First-principles data

| compound | space group | functional | volume [A^3/atom] | experiment |
|---|---|---|---|---|
| bismuth trioxide | No. 164 | DFT-r2SCAN | 15.4 | Bi2O3 (P-421c): volume = 16.88 Å³/atom (diffraction) |
| corundum-type dititanium trioxide | - | MACE-MPA-0 (machine-learned potential) | 10.6 | volume = 10.44 Å³/atom (diffraction) |